Simulation summary

half-Heusler HfNiPb by PET-OMat-S (machine-learned potential) => longitudinal wave speed c_L in a polycrystal 4.086 km s⁻¹, v_t (polycrystal) 2.307 km s⁻¹, Debye temperature Θ_D from the average sound velocity 282.0 K
bixbyite In2O3 in Ia-3 by PBE => electron band mass 0.16 m₀ [experiment: electron mass 0.3 m_e (crystalline)]
Ba4SbNbS8 in C2/m by SevenNet-l3i5 (machine-learned potential) => K_0 41 GPa
Ta₃Nb₂C₅ in C2/m, No. 12 by r2SCAN => lattice parameter a 10.50 angstrom, unit-cell parameter b 3.161 angstrom, c-axis lattice parameter 7.750 angstrom, density ρ 11.70 g cm⁻³, mean distance to the closest neighbouring atom 2.223 angstrom, ∠(a, c) of the conventional cell 119.5 deg
cubic perovskite BaNbO3 in Pm-3m by SCAN => atomic volume 14 Å^3/atom [experiment: volume 13.18 Å³/atom (diffraction)]
FeSi in P6/mmm by SevenNet-l3i5 (machine-learned potential) => formation energy from the elements -0.4 eV per atom [experiment: FeSi (P213): formation enthalpy -19.2 kcal/mol (298 K, listed as formation energy)]
SnC in Fm-3m by rev-vdW-DF2 => formation energy from the elements 1.2 eV per atom
MgMnS₂ in R3m, No. 160 by LDA (remark: not the ground state) => atomic volume 21 Å^3/atom
Janus SnSSe, P = 1 GPa by PBE0@PBE => theoretical E_g (direct) 2.565 eV
Ga₂Al₃As₄Sb in R3m, No. 160, biaxial ε_∥ = +3.6%, (101̄0) plane by GFN1-xTB (tight binding) => energy relative to the unstrained structure 18.60 meV/atom, mean in-plane stress σ_∥ (positive = tensile) 3.461 GPa
Ti₂SSe₃ in P3m1, No. 156 by GFN1-xTB (tight binding) (remark: doubtful: it relaxed to a cell whose proportions differ from the given one's by over 8%) => atomic volume 19 Å^3/atom
Cr₆CoCu in P6̄m2, No. 187, cell parameters taken from V₆CoCu by WC => N(E) within ~0.2 eV of E_F 1.352 states/eV per atom, spin polarization around the Fermi energy -12.42 %, largest on-site spin moment 1.298 Bohr magnetons
Pb₅CdS₆ in C2/m, No. 12 by WC (remark: doubtful: it includes the strain energy of another functional's geometry) => formation energy from the elements -0.6 eV per atom
TiSnTe₄ in P2/m, No. 10 by optB88-vdW => softest optical mode frequency at q = 0 (negative if unstable) 42.62 1/cm
ScLuAl₂O₆ in I4̄2m, No. 121 by r2SCAN => density ρ 6.408 g cm⁻³, mean distance to the closest neighbouring atom 1.930 angstrom, lattice parameter a 5.132 angstrom, c-axis lattice parameter 7.279 angstrom, mean bond length between the Sc site and its 12 nearest neighbours 2.581 angstrom
bazirite (BaZrSi₃O₉), biaxial ε_∥ = -4.5%, (0001) plane by PBE => atomic volume 14 Å^3/atom
Pb₃SnTi₂O₉ in Cm, No. 8 by LAK (remark: doubtful) => electron band mass 1.52 m₀
Ru3NiSi4 in R3 by PBE => N(E) within ~0.2 eV of E_F 0.678 states/eV per atom
rutile SnO2 in P42/mnm, +3.6% shear strain between [100] and [001] by PET-MAD-S 1.6 (machine-learned potential) (remark: without LO-TO splitting) => highest phonon wavenumber at q = 0 (without LO–TO splitting) 760 1/cm [experiment: unstrained SnO2 (rutile, P42/mnm): highest zone-centre phonon 779.5 cm⁻¹ (powder, 80 K, Raman spectroscopy)]
Cu₅CoSn₂ in Pmm2, No. 25 by MACE-MPA-0 (machine-learned potential) => atomic volume 14 Å^3/atom
Cs₃RbCl₄ in Cmmm, No. 65 by RPBE (remark: doubtful: it includes the strain energy of another functional's geometry) => formation energy from the elements -2.1 eV per atom
rhombohedral perovskite GaLaO₃, biaxial ε_∥ = +2.4%, (0001) plane by r2SCAN => atomic volume 12 Å^3/atom [experiment: unstrained GaLaO3 (R-3c): volume 11.91 Å³/atom (diffraction)]
CoNiSi₄ in C2/m, No. 12, -3.6% uniaxial deformation along [100], cell otherwise fixed by PBEsol => mean distance to the closest neighbouring atom 2.255 angstrom, shortest Ni–X distance (X in the first shell) 2.258 angstrom, distance from nickel to the furthest atom in its first coordination sphere 2.316 angstrom
anatase IrO2 in I41/amd by HSE06 => theoretical bandgap energy 0.0 eV [experiment: IrO2 (rutile, P42/mnm): band gap 0 eV (metallic, no gap)]
Li2SbNbO6 in R-3 by PBE => density ρ 4.987 g cm⁻³, mean distance to the closest neighbouring atom 1.986 angstrom, lattice parameter a 5.197 angstrom, c-axis lattice parameter 13.86 angstrom, mean bond length between the Sb site and its 6 nearest neighbours 2.006 angstrom
CrNbN2 in Imma by HSE06 => theoretical bandgap energy 0.0 eV
YBiIn₂O₆ in P3̄m1, No. 164, biaxial ε_∥ = +1.5%, (0001) plane by HSE06@PBE => theoretical bandgap energy 2.4 eV
GeSi₂N₄ in I4̄2d, No. 122 by PBE => lattice parameter a 6.584 angstrom, c-axis lattice parameter 6.680 angstrom, density ρ 4.240 g cm⁻³, mean distance to the closest neighbouring atom 1.768 angstrom
MgGeN₂ in P2₁/c, No. 14, biaxial ε_∥ = +2%, (010) plane by PBE => energy relative to the unstrained structure 5.945 meV/atom, mean in-plane stress σ_∥ (positive = tensile) 3.712 GPa
monoclinic K₂SnCl₆, biaxial ε_∥ = +1.6%, (010) plane by PET-OMat-S (machine-learned potential) => energy relative to the unstrained structure 0.543 meV/atom, mean in-plane stress σ_∥ (positive = tensile) 0.176 GPa
CaCeFe₂O₆ in R32, No. 155, P = 8 GPa by PBEsol => largest on-site spin moment 2.238 Bohr magnetons
CsW₃O₉ in P6/mmm, No. 191 by LDA (remark: doubtful: it includes the strain energy of another functional's geometry) => formation energy from the elements -2.7 eV per atom